HSE06 run on Al1 As1 O4 (P-421m, #113) finished: theoretical least direct gap = 3.45 eV
HSE06 run on Fe3 Na1 O9 Zr2 (P-3c1, #165) finished: theoretical least direct gap = 3.10 eV
r2SCAN+rVV10 run on CuInSn2SiN4 (P21) finished: theoretical least direct gap = 1.10 eV
r2SCAN+rVV10 run on Bi1 Nb1 Sb1 Se6 (P-1, #2) finished: theoretical least direct gap = 0.23 eV
HSE06 run on O4 Rh1 V1 (Cmcm, #63) finished: theoretical least direct gap = 2.36 eV
HSE06 run on In12 P10 S3 (R3, #146) finished: theoretical least direct gap = 1.55 eV
r2SCAN+U run on Co5 Cu2 O8 (P2/m, #10) finished: theoretical least direct gap = 0.91 eV
HSE06 run on F2 Mg1 (Cmce, #64) finished: theoretical least direct gap = 9.26 eV; vs expt.: F2 Mg1 (P42/mnm): band gap = 12.4 eV (reflectance)
r2SCAN+U run on Fe9 Mg3 O16 (I-42d, #122) finished: theoretical least direct gap = 2.05 eV
r2SCAN+U run on Ag1 Mo1 O5 P1 (C2/c, #15) finished: theoretical least direct gap = 0.63 eV
r2SCAN+U run on Cr1 Ge1 Ni2 O6 (P1, #1) finished: theoretical least direct gap = 0.89 eV
HSE06 run on Ge1 Mo1 O4 (P-1, #2) finished: theoretical least direct gap = 1.87 eV
r2SCAN+U run on Mn1 O5 Sr2 Y1 (P-42m, #111) finished: theoretical least direct gap = 2.61 eV
HSE06 run on scheelite HoVO4 (remark: 4f levels left out) finished: theoretical least direct gap = 4.31 eV; vs expt.: HoVO4 (I41/amd): band gap = 3.79 eV (optical absorption)
r²SCAN run on BaCu4O5 (C2/m) finished: theoretical least direct gap = 0.99 eV
HSE06 run on O6 Te1 Zn3 (C2/c, #15) finished: theoretical least direct gap = 3.52 eV
HSE06 run on Be3 Mg1 O4 (Pca21, #29) finished: theoretical least direct gap = 6.77 eV, density = 3.11 g/cm³, energy above competing phases = 51 meV/atom
HSE06 run on Mn2 O3 (Pbca, #61) finished: theoretical least direct gap = 2.26 eV, density = 5.03 g/cm³; vs expt.: density = 4.89 g/cm³ (α, 298 K); Mn2 O3 (ζ, perovskite, P-1): band gap = 0.45 eV (direct)
HSE06 run on Al1 Cu1 N4 Si2 (I-4, #82) finished: theoretical least direct gap = 4.13 eV
HSE06 run on Ge2 N2 O1 (C2/c, #15) finished: theoretical least direct gap = 4.11 eV, theoretical band gap with spin-orbit coupling = 3.95 eV
r2SCAN+rVV10 run on BaSnNbN3 (Pna21) finished: theoretical least direct gap = 1.32 eV
HSE06 run on AlSnF7 (Cmcm) finished: theoretical least direct gap = 5.01 eV
r2SCAN+rVV10 run on Ir1 O7 V2 (Pnna, #52) finished: theoretical least direct gap = 0.36 eV
HSE06 run on BeCN2 (Pc) finished: theoretical least direct gap = 3.08 eV